With HSE06, we obtain for the (010) surface plane of Ba2CaWO6 (barium calcium tungstate) in C2/m, #12 (5.9 Å thick film) a calculated band-gap energy of 3.8 eV. As measured, bulk Ba2CaWO6 (I4/m) has a band gap of 3.6 eV (powder, diffuse reflectance).
Calculations on ZnCdS2(110) in Pna21, #33 (10.3 Å thick film) with vdW-DF2 yield a calculated band-gap energy of 1.5 eV.
Calculations on CuNi3Fe2(110) in P4/mmm, #123 (5.3 Å thick film) with HSE06 yield a calculated band-gap energy of 0.0 eV.
Calculations on MnPt3O8 in R-3m with r²SCAN+rVV10 (remark: not the ground state) yield a calculated band-gap energy of 1.5 eV.
Calculations on B5N4P in I-4m2, #119 with HSE06 yield a calculated band-gap energy of 1.3 eV.
With HSE06, we obtain for Al3Ag(110) in P4/nmm, #129 (6.1 Å thick film) a calculated band-gap energy of 0.0 eV.
With N12, we obtain for a two-dimensional (2D) nanosheet of ScSbSe2Te in Cm, #8 (1L) a calculated band-gap energy of 0.9 eV.
With GGA-PBEsol, we obtain for ZnYMg in P-62m, #189 a calculated band-gap energy of 0.0 eV.
Calculations on Hg2CdS3 in Cc, #9 with HISS+SOC yield a calculated band-gap energy of 1.3 eV.
With GGA-PBEsol, we obtain for TiCrP8 in C2 a calculated band-gap energy of 0.0 eV.
Calculations on the (10-10) surface of Mg3RhAg2 in P-3m1 (11.8 Å film) with r²SCAN+D3(BJ)-ATM yield a calculated band-gap energy of 0.0 eV.
With r²SCAN, we obtain for a (001) thin film of AuTa4 (~11 Å thick ({110} of the parent cubic lattice), outermost Ta replaced by V) a calculated band-gap energy of 0.0 eV.